Computed values

[DFT (PBEsol)] Li₂AgPb (F4̄3m): volume = 18.1 Å3/atom [observed: volume = 18.61 Å³/atom (diffraction)]
[DFT (PBEsol)] hexagonal close-packed Ti: volume = 16.7 Å3/atom [observed: volume = 17.66 Å³/atom (diffraction)]
[optB88-vdW] NiAs-type PdTe: volume = 22.8 Å3/atom [observed: volume = 21.17 Å³/atom (diffraction)]
[DFT (PBEsol)] B₄AsN₃ (P4̄3m): volume = 7.7 Å3/atom
[DFT (PBEsol)] TiTaGe₂ (Pmmm): volume = 15.8 Å3/atom
[Stillinger-Weber (force field)] Cd3S2Se (I-4m2): volume = 25.8 Å3/atom
[DFT (PBE)] ordered Mg₀.₅Zn₀.₅O (P4̄m2), -0.8% (100) biaxial strain: volume = 12.2 Å3/atom
[MACE-MPA-0 (machine-learned potential)] B19 MoPt, +1.5% (010) biaxial strain: volume = 15.5 Å3/atom
[DFT (PBEsol)] Sn2GeSi (P-4m2), +3% uniaxial strain along [001]: volume = 28.0 Å3/atom
[GFN1-xTB (tight binding)] 2H-SiC, +0.8% (112̄0) biaxial strain: volume = 11.5 Å3/atom [observed: unstrained SiC (P63mc): volume = 10.34 Å³/atom (diffraction)]
[DFT (PBEsol)] PtAl₄ (I4/mmm): volume = 15.5 Å3/atom
[DFT (PBE)] inverse perovskite Sc₃InN: volume = 17.9 Å3/atom [observed: volume = 17.60 Å³/atom (diffraction)]